| Formula | Symmetry | Theory | Result | expt. |
|---|---|---|---|---|
| LaCuZnIn | F-43m | r2SCAN | mean net atomic charge of La from Bader analysis 1.28 e; mean net atomic charge of Cu from Bader analysis -0.58 e; mean net atomic charge of Zn from Bader analysis -0.43 e; mean net atomic charge of In from Bader analysis -0.27 e | - |
| VRh<sub>6</sub>Zn<sub>5</sub> | Cmmm | r2SCAN | elastic shear modulus 81.1 GPa; Young's modulus of elasticity 215 GPa; transverse contraction ratio 0.33; volumetric mass density 10.4 g/cm3; bulk modulus (K) 206 GPa; universal anisotropy index (5G_V/G<sub>R</sub> + K<sub>V</sub>/K<sub>R</sub> − 6) 0.49 | - |
| BaNi4Ga2 | P42/mnm | r2SCAN | mean net atomic charge of Ba from Bader analysis 1.07 e; mean net atomic charge of Ni from Bader analysis -0.26 e; mean net atomic charge of Ga from Bader analysis -0.02 e | - |
| delafossite CuAlO<sub>2</sub> | R-3m | r2SCAN | band-gap shift per unit pressure 18.8 meV/GPa; theoretical ∂E<sub>g</sub>/∂(ln V) -3.40 eV; theoretical hydrostatic deformation potential of the lowest direct gap (dE/d ln V) 1.28 eV; bulk modulus (K) 181 GPa | bulk modulus 200 GPa (high-pressure X-ray diffraction) |